Calculated properties

formula	space group	case	method	average volume per atom [A^3/atom]	experiment
CoFeMn2	Pmm2, orthorhombic	at 4 GPa	DFT-r2SCAN	10.0	-
NbVRuC	P-6m2	-	optB88-vdW	12.8	-
Sb2S3	P-3m1	-	optB86b-vdW	24.8	Sb2S3 (Pnma): volume 24.16 Å³/atom (diffraction)
Nb5Zn	Cmmm	-	PET-OMAD-S (machine-learned potential)	16.9	-
In2CuAgTe4	I-4, tetragonal	at 1 GPa	r2SCAN+SOC	31.5	-
Sn2Ge3C	P3m1, trigonal	+2.4% biaxial strain parallel to (10-10)	MACE-MPA-0 (machine-learned potential)	23.2	-
LiO	P42/mnm, tetragonal	at 5 GPa	DFT (LDA)	8.3	LiO (P63/mmc) at ambient pressure: volume 8.47 Å³/atom (diffraction)
PtTi2ZrO	I4/mcm, tetragonal	-	DFT-PBEsol	14.3	-
CuAuAg4	C2/m	-	MACE-MPA-0 (machine-learned potential)	17.1	-
Zn3SeC3	P-6m2, hexagonal	-	SevenNet-l3i5 (machine-learned potential)	13.4	-
NaSmO2	I41/amd	-	LDA+U	13.9	-
CuAl	Pm-3m	-	DFT-r2SCAN	12.9	CuAl (C2/m): volume 14.03 Å³/atom (diffraction)